When HfZr2S2Se4 in P3m1 is calculated with PET-OMAD-S+D3(BJ) (machine-learned potential) (remark: without LO-TO splitting), the maximum zone-center phonon frequency (no LO-TO splitting) is 330 cm⁻¹.
We ran rev-vdW-DF2 on GeO in Pmn21 (remark: without LO-TO splitting) and found that its maximum zone-center phonon frequency (no LO-TO splitting) is 578 cm⁻¹.
When SnTi2Te6 in P-31m, No. 162 is calculated with r²SCAN+D3(BJ) (remark: without LO-TO splitting), the maximum zone-center phonon frequency (no LO-TO splitting) is 247 cm⁻¹.
When Be2Si2Bi3Sb in C2, No. 5 is calculated with PBEsol (remark: without LO-TO splitting), the maximum zone-center phonon frequency (no LO-TO splitting) is 488 cm⁻¹.
When KGaS2 in I4/mcm, No. 140 is calculated with HISS (remark: without LO-TO splitting), the maximum zone-center phonon frequency (no LO-TO splitting) is 402 cm⁻¹.
We ran r²SCAN on TiSi3C4 in Amm2, No. 38 ((001) plane strained biaxially by -1%) (remark: without LO-TO splitting) and found that its maximum zone-center phonon frequency (no LO-TO splitting) is 839 cm⁻¹.
We ran r²SCAN on InGa2AlAs4 in Amm2, No. 38 (remark: without LO-TO splitting) and found that its maximum zone-center phonon frequency (no LO-TO splitting) is 353 cm⁻¹.
When BaGe2 in P-3m1, No. 164 is calculated with HSE06 (remark: without LO-TO splitting), the maximum zone-center phonon frequency (no LO-TO splitting) is 220 cm⁻¹.
We ran r²SCAN on Ag2ZnPbS4 in I-4 (remark: without LO-TO splitting) and found that its maximum zone-center phonon frequency (no LO-TO splitting) is 296 cm⁻¹.
We ran HSE06 on ZrPdSi2 in R-3m, No. 166 (remark: without LO-TO splitting) and found that its maximum zone-center phonon frequency (no LO-TO splitting) is 328 cm⁻¹.
When CaYCuAl in F-43m, No. 216 is calculated with HSEsol (remark: without LO-TO splitting), the maximum zone-center phonon frequency (no LO-TO splitting) is 250 cm⁻¹.
When Ba2Mg2O2SeTe in P3m1, No. 156 is calculated with r²SCAN+D3(BJ) (remark: without LO-TO splitting), the maximum zone-center phonon frequency (no LO-TO splitting) is 643 cm⁻¹.
We ran r²SCAN+D3(BJ) on ordered Si0.5Ge0.5Cl2 in Pmn21, No. 31 (remark: without LO-TO splitting) and found that its maximum zone-center phonon frequency (no LO-TO splitting) is 610 cm⁻¹.
We ran PBEsol on cinnabar-type HgSe in P3221, No. 154 (remark: without LO-TO splitting) and found that its maximum zone-center phonon frequency (no LO-TO splitting) is 211 cm⁻¹. In experiments on HgSe (F-43m), the highest zone-centre phonon is 132 cm⁻¹ (far-infrared reflectivity).
When Ir2AgAuSn8 in I4/mmm, No. 139 (sheared by +6.75% between the [001] and [100] axes) is calculated with MACE-MPA-0 (machine-learned potential) (remark: without LO-TO splitting), the maximum zone-center phonon frequency (no LO-TO splitting) is 147 cm⁻¹.
We ran r²SCAN on HgGa4Bi4Te in R3m, No. 160 (remark: without LO-TO splitting) and found that its maximum zone-center phonon frequency (no LO-TO splitting) is 196 cm⁻¹.